Q: What does PBE give for the In4GaP5 (100) surface [Imm2, no. 44] (d_slab = 6.1 Å)?
A: The electron affinity is 4.5 eV.

Task: estimate the HSE06@PBE result for a sheet of AlIn4GaTe3Se3 (remark: doubtful).
Answer: electron affinity 3.7 eV

Task: estimate the PBE+D3(BJ) result for the wurtzite zinc monosulfide (11-20) surface (d_slab = 11.3 Å).
Answer: electron affinity 3.5 eV
Experiment gives ZnS (phase not stated) an electron affinity of 3.9 eV (300 K).

Task: estimate the r²SCAN result for the In3Ga2P2As3 (11-20) surface [R3m, no. 160] (d_slab = 8.2 Å).
Answer: electron affinity 3.8 eV

Q: What does PBE give for the (100) surface of MgZnO2 [Pmn21] (8.2 Å film)?
A: The electron affinity is 3.6 eV.

Task: estimate the r2SCAN+D3(BJ) result for a nanosheet of Al2SeS [P3m1, no. 156] (layer number N = 1).
Answer: electron affinity 3.9 eV

Q: What does PBEsol give for the NaCl-type barium monotelluride (110) surface (d_slab = 19.7 Å)?
A: The electron affinity is 2.8 eV.
In experiments on BaTe (cubic, Fm-3m), the electron affinity is 1.43 eV (298 K).

Task: estimate the PW91 result for the rutile tin(IV) oxide (001) surface (d_slab = 9.6 Å).
Answer: electron affinity 6.0 eV
As measured, SnO2 (P42/mnm) has an electron affinity of 4.9 eV.

Q: What does LDA give for the beta-NaFeO2-type zinc germanium dinitride (100) surface (d_slab = 10.8 Å)?
A: The electron affinity is 4.6 eV.

Q: What does PBE give for the In3Ga2As5 (100) surface [I-4m2, no. 119] (d_slab = 6.4 Å)?
A: The electron affinity is 4.5 eV.

Q: What does PBE+D3(BJ) give for a nanosheet of Sn2ZnO3 [P2_1/m, no. 11] (number of layers: 2)?
A: The electron affinity is 3.3 eV.

Q: What does HSE06 give for a nanosheet of tetradymite-type Sb2SeTe2 (layer number N = 1)?
A: The electron affinity is 4.1 eV.

Task: estimate the LDA result for the hafnium(IV) silicate (010) surface [Cmmm, no. 65] (d_slab = 9.7 Å).
Answer: electron affinity 6.1 eV

Task: estimate the PW91 result for the zinc-blende aluminium arsenide (110) surface (d_slab = 10.1 Å).
Answer: electron affinity 4.5 eV
When AlAs (F-43m) is measured, the electron affinity is 3.5 eV (300 K).

Task: estimate the PBEsol result for the (11-20) surface of wurtzite GaP [P63mc] (9.6 Å film).
Answer: electron affinity 4.0 eV
Experiment gives GaP (zincblende, F-43m) an electron affinity of 3.8 eV (298 K).

Task: estimate the vdW-DF2 result for a nanosheet of 3R-moly disulfide [R3m, no. 160] (layer number N = 1).
Answer: electron affinity 4.9 eV
Measurements on MoS2 (P63/mmc) find an electron affinity of 4 eV.

Q: What does PBE0@PBE give for the (11-20) surface of NaAlSSe [R3m] (16.2 Å film)?
A: The electron affinity is 2.3 eV.

Task: estimate the PBEsol result for the (010) surface of Cd2ZnS2Se [Imm2] (12.2 Å film).
Answer: electron affinity 4.3 eV

Q: What does PBE give for the Pb5S4Te (110) surface [I4/m, no. 87] (d_slab = 13.4 Å)?
A: The electron affinity is 3.5 eV.

Task: estimate the RPBE result for the Ga2AlAs3 (100) surface [Imm2, no. 44] (d_slab = 10.2 Å).
Answer: electron affinity 4.1 eV

Task: estimate the LDA result for the LaNdO3 (11-20) surface [P3m1, no. 156] (d_slab = 3.8 Å).
Answer: electron affinity 2.5 eV

Q: What does LDA give for the Ga3Al3As3Bi2Sb (010) surface [Cm, no. 8] (d_slab = 6.4 Å)?
A: The electron affinity is 4.8 eV.

Q: What does LDA give for the β-sodium tetrathioantimonate (001) surface (d_slab = 10.7 Å)?
A: The electron affinity is 4.2 eV.

Q: What does r2SCAN+rVV10 give for a nanosheet of SnBiSbTe4 [R3m, no. 160] (layer number N = 1) (remark: doubtful)?
A: The electron affinity is 4.3 eV.

Q: What does WC give for the titanium(IV) oxide (001) surface [Pnma, no. 62] (d_slab = 13.6 Å)?
A: The electron affinity is 3.9 eV.
Measurements on TiO2 (phase not stated) find an electron affinity of 4.2 eV (approximate, solar cell photoanode).

Q: What does PBE give for the InCu3O2 (0001) surface [R-3m, no. 166] (d_slab = 9.8 Å)?
A: The electron affinity is 4.2 eV.

Q: What does r2SCAN+rVV10 give for the Si5C (100) surface [I-4m2, no. 119] (3.6 Å film with H-terminated surfaces)?
A: The electron affinity is 3.3 eV.

Q: What does PBE give for the (010) surface of baddeleyite (zirconium(IV) oxide) (d_slab = 10.5 Å)?
A: The electron affinity is 1.7 eV.
When ZrO2 (phase not stated) is measured, the electron affinity is 2.4 eV.

Q: What does PBEsol give for the beta-gallium sesquioxide (100) surface [C2/m, no. 12] (d_slab = 11.9 Å)?
A: The electron affinity is 4.9 eV.
As measured, the (100) surface of Ga2O3 (C2/m) has an electron affinity of 4 eV (single crystal, (100) face, photoemission spectroscopy).

Task: estimate the PBEsol result for the (11-20) surface of GaAlNP [P3m1] (7.0 Å film).
Answer: electron affinity 4.3 eV

Task: estimate the PBE result for the SnGeO4 (100) surface [Cmmm, no. 65] (d_slab = 9.7 Å).
Answer: electron affinity 7.0 eV

Task: estimate the PBE+D3(BJ) result for a nanosheet of Ge2CO2 [I-4m2, no. 119] (layer number N = 1).
Answer: electron affinity 5.8 eV